First-principles data

* chalcopyrite AgInS2 [I-42d]: PBEsol volume per atom 23.8 Å3/atom [lab value: volume 24.16 Å³/atom (diffraction)]